With DFT-r2SCAN, we obtain for Ni2SrAs2 [I4/mmm, No. 139] a DOS within ~0.2 eV of EF of 0.607 states/eV per atom.
Calculations on LuScO2Br2 [P4mm] with DFT (LDA) yield a calculated Eg (direct) of 3.605 eV.
With MACE-MPA-0 (machine-learned potential), we obtain for Co8RhIr [P3m1, No. 156] (-1.5% equibiaxial strain in (0001)) an energy difference ΔE with respect to the unstrained lattice of 8.582 meV per atom and an average of the two in-plane principal stresses (tension taken as positive) of -7.976 GPa.
Calculations on an ultrathin sheet of WTe2 with SCAN (remark: without LO-TO splitting) yield a highest Γ-point phonon frequency of 252 cm^-1.
With PET-OMAD-S (machine-learned potential), we obtain for ZrSi2Ge3 [Cm, No. 8] a volume per atom of 20 Å3/atom.
Calculations on ScKSTe [R3m, No. 160] with LAK yield an effective mass of electrons of 0.74 mₑ.
With DFT-PBEsol, we obtain for L12 Fe3Pt [Pm-3m, No. 221] a net spin moment of 2.0 μB per atom. Experiment gives Fe0.75Pt0.25 (alloy, Fm-3m) a saturation moment per atom of 2.2 μB (magnetization).
With DFT-PBE, we obtain for Ag3Cu3Sn2 [Pm] (+1% uniaxial strain along [001]) a volume per atom of 17 Å3/atom.
With optB88-vdW, we obtain for wurtzite MgTe [P63mc, No. 186] (+1.5% equibiaxial strain in (0001)) an effective mass of electrons of 0.17 mₑ.
Calculations on Sn2Au [Pbca, No. 61] (+1.5% (001) biaxial strain, out-of-plane dimension fixed) with DFT-PBE yield a mean distance to the closest neighbouring atom of 2.825 Å, a shortest Au–X distance (X in the first shell) of 2.824 Å and a maximum first-shell bond length around gold of 2.901 Å.
With PBE+D3(BJ), we obtain for AlB3P4 [Imm2] a ρ_calc of 2.264 g/cc, a mean distance to the closest neighbouring atom of 1.910 Å, a unit-cell parameter a of 3.336 Å, a lattice parameter b of 13.48 Å, a unit-cell parameter c of 5.978 Å and an average distance from the P site to its first coordination shell of 1.911 Å.
Calculations on PtVTe4 [P2/m, No. 10] with PBE+D3(BJ) yield a formation energy of -0.3 eV per atom.
Calculations on In3GaSe4 [I-42m] (+1.5% uniaxial strain along [001]) with DFT-r2SCAN yield a volume per atom of 27 Å3/atom.
With r2SCAN+rVV10, we obtain for ReMoTe4 [P-6m2, No. 187] (pressure: 3 GPa) (remark: doubtful) a largest local magnetic moment (spin contribution) of 0.999 μB.
With PET-OMAD-S (machine-learned potential), we obtain for Cu2AgPd [P4/mmm, No. 123] (remark: without LO-TO splitting) a highest Γ-point phonon frequency of 224 cm^-1.
With PET-OMat-S (machine-learned potential), we obtain for ordered Sc0.75Al0.25N [R-3m, No. 166] (uniaxially strained by -1.5% along [11-20]) a volume per atom of 11 Å3/atom.